Simulation summary

## Be2Sn2P3As (C2)
GGA-PBEsol results
V/N: 20 Å3/atom

## TiSe₂I₂ (No. 12)
PET-OMat-S+D3(BJ) (machine-learned potential) results
E_f: -0.9 eV per atom

## Hf2N (I41/amd)
HSE results
remark: without LO-TO splitting
highest-frequency Γ mode without LO–TO splitting: 545 cm-1

## MnCu₄In (No. 216), +3% [110] uniaxial strain
PBEsol+SOC results
density of states N(E) averaged over approximately EF ± 0.2 eV: 0.344 states/eV per atom
largest single-site spin moment (m_max): 3.861 μB
maximum absolute site-resolved orbital moment m_orb: 0.009 μB
measured: unstrained MnCu4In (P63mc): ordered moment 4.5 μB (for Mn, at 22 K, by neutron diffraction)

## WPt₅ (No. 189), external pressure of 4.5 GPa
HSE results
theoretical energy band gap: 0.0 eV

## Mg₃CdZn₂S₆ (No. 156)
DFT-LDA results
remark: doubtful: it includes the strain energy of another functional's geometry
E_f: -1.1 eV per atom

## Ba2SrCa (Cmmm)
rSCAN results
density of states N(E) averaged over approximately EF ± 0.2 eV: 1.206 states/eV per atom

## Rb₂CrBr₄ (No. 139)
r²SCAN results
E_f: -1.7 eV per atom

## HfZn₃Ga₃ (No. 166)
r2SCAN+SOC results
V/N: 18 Å3/atom

## YTiN₂ (No. 166)
r²SCAN results
D_calc: 5.834 g/cm³
average nearest-neighbor distance: 2.227 Å
lattice constant a: 3.196 Å
c-axis lattice parameter: 15.90 Å
average nearest-neighbor distance at the 6-coordinate Ti site: 2.177 Å

## YRuSi (No. 129)
GGA-PBEsol results
E_f: -0.9 eV per atom

## CaAuP (No. 194)
GGA-PBEsol results
V/N: 20 Å3/atom
measured: volume 20.47 Å³/atom (diffraction)